When unstrained O2Ru (P42/mnm) is measured, the volume is 10.45 Å³/atom (diffraction).
Q: What does r2SCAN give for rutile O₂Ru ((110) biaxial strain, ε = -0.5%)?
A: The average volume per atom is 10.3 A^3/atom.

Task: estimate the r2SCAN result for BeMgS₄Zn₂ (I-42m).
Answer: average volume per atom 18.8 A^3/atom

Task: estimate the PBEsol result for FeSiY (Pnma).
Answer: average volume per atom 16.0 A^3/atom

Task: estimate the SevenNet-l3i5 (machine-learned potential) result for BaO₆PbSn₂ (Amm2).
Answer: average volume per atom 14.5 A^3/atom

Q: What does PBEsol give for InSbS2 (C2/m)?
A: The average volume per atom is 25.9 A^3/atom.

Q: What does HISS give for La2Y2In2O (I4/mmm)?
A: The average volume per atom is 27.5 A^3/atom.

Q: What does PET-OMAD-S (machine-learned potential) give for ordered InP₀.₅As₀.₅ (Pm) ((100) biaxial strain, ε = +0.5%)?
A: The average volume per atom is 26.9 A^3/atom.

Task: estimate the r2SCAN result for Ag₂CoCuIn₂ (P3m1).
Answer: average volume per atom 16.9 A^3/atom

Task: estimate the OFR2 result for ordered Sn₀.₅Ge₀.₅Se (P4/mmm).
Answer: average volume per atom 24.1 A^3/atom

Task: estimate the PBEsol result for ScInAl2N4 (Cmmm).
Answer: average volume per atom 10.3 A^3/atom

Q: What does r2SCAN give for Ni₂PdPtSi₄ (P1)?
A: The average volume per atom is 13.5 A^3/atom.

Task: estimate the rVV10 result for C₂N₂O₃ (Pnma).
Answer: average volume per atom 13.7 A^3/atom

Q: What does HSE06 give for C₄Ga₄Si (P6₃mc) ((0001) biaxial strain, ε = +1.5%)?
A: The average volume per atom is 12.2 A^3/atom.

Q: What does r2SCAN give for NiPdPt₂Zr₄ (P1) (ordered P1 structure with 67% unlike-atom pairs)?
A: The average volume per atom is 18.5 A^3/atom.

Task: estimate the PBEsol result for Hf3Pd2Al3 (P-62m).
Answer: average volume per atom 17.9 A^3/atom

Task: estimate the PET-OMat-S (machine-learned potential) result for Al4SnC2Se (P-6m2).
Answer: average volume per atom 14.3 A^3/atom

Q: What does PBEsol+U give for CaF₆Mn (R-3)?
A: The average volume per atom is 12.7 A^3/atom.

Task: estimate the PET-OMAD-S (machine-learned potential) result for BBi₂Ni₆ (Fm-3m) (ε_[110] = +0.5%, uniaxial).
Answer: average volume per atom 12.8 A^3/atom

Task: estimate the PBEsol result for HfRh4Cu2Si (P4/mmm).
Answer: average volume per atom 13.4 A^3/atom

Q: What does PBEsol give for SiGe7 (P-4m2) (at 4.5 GPa)?
A: The average volume per atom is 21.4 A^3/atom.

Task: estimate the SevenNet-l3i5+D3(BJ) (machine-learned potential) result for PtS₈TiZr₂ (P2/m) (ε_[010] = +3.6%, uniaxial).
Answer: average volume per atom 19.9 A^3/atom

Q: What does HSE06 give for Hf₂LiN₃ (P-3m1)?
A: The average volume per atom is 11.4 A^3/atom.

Task: estimate the r2SCAN result for AgCuMgZn₆ (Cm) ((010) biaxial strain, ε = +1.5%).
Answer: average volume per atom 14.7 A^3/atom

Task: estimate the HSE06 result for Pd₇Sn₃ (C2/m) ((001) biaxial strain, ε = +3%).
Answer: average volume per atom 16.9 A^3/atom